DFT results

r²SCAN predicts that Cu3Se2S2 in No. 199 has a mean atomic volume of 21.1 A^3/atom.
r²SCAN predicts that V2RuSi in No. 216 has a mean atomic volume of 13.0 A^3/atom.
HSE06 gives ZrSiO4 in I41/amd a mean atomic volume of 10.9 A^3/atom. Experimentally, it has a volume of 10.99 Å³/atom (diffraction).
r2SCAN+rVV10 gives LiSr2As in R3m a mean atomic volume of 32.5 A^3/atom.
r2SCAN+U predicts that Na2AgCu3O6 in C2/m has a mean atomic volume of 11.6 A^3/atom.
r2SCAN+rVV10 gives α-LiAlO2 in R-3m a mean atomic volume of 7.9 A^3/atom. Experiment gives LiAlO2 (P41212) a volume of 10.52 Å³/atom (diffraction).
r2SCANh predicts that ScInMoO6 in No. 60 has a mean atomic volume of 11.7 A^3/atom.
r²SCAN gives Pb2DyTaO6 in No. 14 a mean atomic volume of 14.6 A^3/atom.
r²SCAN gives Li6ZnO4 in No. 137 a mean atomic volume of 8.8 A^3/atom.
r²SCAN predicts that Hf4C3Cl2 in No. 164 has a mean atomic volume of 15.8 A^3/atom.
r²SCAN gives Sr2Nd4Y2Bi4O6Te in No. 139 a mean atomic volume of 24.3 A^3/atom.
r2SCAN+rVV10 gives MgTeS3 in P63 a mean atomic volume of 24.1 A^3/atom.
r²SCAN predicts that Ca2Mg3In in No. 166 has a mean atomic volume of 27.2 A^3/atom.
r2SCAN+rVV10 gives Cd2AsI in No. 31 a mean atomic volume of 33.0 A^3/atom.
r2SCAN+U gives GaV3O6F2 in No. 25 a mean atomic volume of 10.2 A^3/atom.
r²SCAN gives Zn2AlPN4 in No. 82 a mean atomic volume of 10.4 A^3/atom.